Computed values

realgar (As4S4) (space group P21/c)
functional: HSE06
calculated least direct gap: 2.68 eV
calculated band gap with spin-orbit coupling: 2.54 eV
lab value: band gap = 2.4 eV (single crystal, photoconductivity threshold)

γ-Cd8Ag5
functional: r²SCAN+rVV10
density: 9.72 g/cm³
energy above competing phases: -5 meV/atom
cohesive energy: 2.11 eV/atom
states at Fermi level: 0.14 per eV per atom

olivine-type GaYCaO4
functional: r²SCAN
calculated band gap: 4.31 eV

Tm3P2 (space group P-3m1, #164)
functional: r²SCAN+rVV10
formation energy: -1.46 eV/atom

Ni5Fe7 (space group Cmmm, #65)
functional: r²SCAN
bulk modulus: 187 GPa

Sc8N5(0001) (space group R-3m, #166)
functional: r²SCAN
remark: on (0001), next to Sc
energy of H2's fragments side by side in r2SCAN: -2.39 eV

3R-MoSe2 (space group R3m, #160)
functional: r²SCAN+rVV10
calculated least direct gap: 1.55 eV
lab value: MoSe2 (P63/mmc): smallest direct gap = 1.42 eV (bulk)

GaLa2Te (space group Cmcm, #63), neutral vacancy on the gallium sublattice
functional: r²SCAN
change of the net moment by a vacancy: 0.75 μB

AlTa4C3 MAX phase(10-12)
functional: r²SCAN
surface energy: 2.44 J/m2

ZnAu3Ba3 (space group Cmcm, #63)
functional: r²SCAN+rVV10
density: 8.50 g/cm³
energy above competing phases: 47 meV/atom
cohesive energy: 3.45 eV/atom
states at Fermi level: 0.57 per eV per atom

CrPb3O6 (space group Cmc21, #36)
functional: r²SCAN
density: 7.37 g/cm³
energy above competing phases: 20 meV/atom
cohesive energy: 4.46 eV/atom

AlAsO3 (space group R-3, #148)
functional: HSE06
calculated least direct gap: 5.70 eV